r2SCAN meta-GGA predicts that La1 O3 (space group Cmcm) has an a-axis length of 4.071 Å, a cell length b of 12.54 Å, a cell parameter along the c axis of 4.195 Å, a ρ_calc of 5.798 g/cc and a mean distance to the closest neighbouring atom of 1.832 Å.

vdW-DF2 predicts that ordered InSe1.25S0.75 (space group Cm) (Cm ordered phase, 40% dissimilar pairs) (remark: doubtful: it includes the strain energy of another functional's geometry) has a ΔE_f of -0.3 eV atom⁻¹.

PBEsol0 predicts that Ba1 S4 Sn1 Sr1 (space group P21/m) has a computed electronic band gap of 4.0 eV.

rMS-RPBEl gives N1 Ni8 (space group Fm-3m) (+1.5% uniaxial deformation along [001]) a N(E) within ~0.2 eV of E_F of 1.137 states/eV per atom, a spin polarization near E_F of -45.36 % and a largest on-site spin moment of 0.774 μ_B.

TASK predicts that Hf4ZrTiN4O6 (space group Cm) has a computed direct gap E_g,dir of 3.124 eV.

HSE06 hybrid DFT gives Cl2 Hg1 O2 Pb2 (space group C2/m) ((010) biaxial strain, ε = +2.4%) a computed direct gap E_g,dir of 3.705 eV and a median energy of optical transitions of 7.364 eV.

DFT (PBEsol) gives O8 Si1 Sn1 Ti2 (space group Imm2) a ΔE_f of -2.6 eV atom⁻¹.

DFT (PBEsol) predicts that Yb2PdAuSb2 (space group P-4m2) has a C44 of 37.40 GPa, a ν_VRH of 0.312, an isotropic aggregate V_P of 3.486 km s⁻¹, a v_t (polycrystal) of 1.822 km s⁻¹ and a Debye temperature Θ_D from the average sound velocity of 210.9 K.

As measured, Fe2B (tetragonal CuAl2-type, I4/mcm) at ambient pressure has an ordered moment of 1.9 μB (for Fe). As measured, Fe2B (tetragonal, I4/mcm) at ambient pressure has a magnetic anisotropy constant of -0.43 MJ/m³ (293 K). DFT (PBEsol) gives Fe2B (space group I4/mcm) (at 3 GPa) a N(E) within ~0.2 eV of E_F of 0.853 states/eV per atom, a spin polarization near E_F of -8.15 %, a largest on-site spin moment of 1.625 μ_B, a magnetocrystalline anisotropy energy (MAE, easy axis positive) of 0.049 meV atom⁻¹, a MCA energy density (+ easy axis, − easy plane) of 0.920 MJ/m³ and an orbital magnetic moment of the most magnetic element of 0.036 μ_B.

HSE06 hybrid DFT gives Ge1 Mg2 O6 Ti1 (space group C2/m) an average distance from the Ti site to its 6 nearest neighbors of 1.955 Å.

r2SCAN meta-GGA predicts that Mo2 Ni5 Rh1 (space group Amm2) has a ρ_calc of 10.14 g/cc, a mean distance to the closest neighbouring atom of 2.513 Å, an a-axis length of 4.262 Å, a cell length b of 5.125 Å, a cell parameter along the c axis of 8.824 Å and an average distance from the Ni site to its 12 nearest neighbors of 2.571 Å.

DFT (PBEsol) predicts that 1T-zirconium ditelluride (space group P-3m1) ([11-20]–[1-100] shear strain: +1.2%) has a N(E) within ~0.2 eV of E_F of 0.322 states/eV per atom and an average electron speed at the Fermi level of 4.604 10⁵ m/s.

rev-vdW-DF2 predicts that TaSn3Se6Te2 (space group P-6m2) has an average volume per atom of 25 Å3/atom.

DFT (PBEsol) predicts that Cd1 Ga1 Mn2 (space group P4/mmm) (remark: without LO-TO splitting) has a highest optical phonon frequency at Γ of 254 cm⁻¹.

PBEsol+DMFT gives Co2 Fe2 Mn3 (space group Fmmm) (+0.8% uniaxial deformation along [001]) a computed electronic band gap of 0.0 eV.

rVV10 predicts that Co3 Fe1 S4 Se4 (space group C2/m) has a N(E) within ~0.4 eV of E_F of 0.857 states/eV per atom, a spin polarization near E_F of -16.98 % and a largest on-site spin moment of 1.570 μ_B.